DFT results

At the r2SCAN+rVV10 level, GeP (space group P63/mmc) shows a volume of 22 Å³ per atom. In experiments on GeP (C2/m), the volume is 20.75 Å³/atom (90 K, diffraction).
At the r2SCAN+rVV10 level, Li2ZnGa (space group P63/mmc) shows a share of sunlight that a flat surface absorbs of 40 %, a plasmonic quality −ε1/ε2 at 555 nm of 0.00, a reflectance at 555 nm of 45 %, a transmittance of daylight through a film 10 nm thick of 40 %, a contrast of the reflectance between polarisations at 555 nm of 4 points and a ratio of the second-greatest to the greatest of the three principal plasma energies of 1.
According to r2SCAN, BaAl2Si2 (space group Pnma) has a formation energy of -0.4 eV per atom.
According to r2SCAN+rVV10, CaGeTe2 (space group Pm) has a formation energy of -1.0 eV per atom.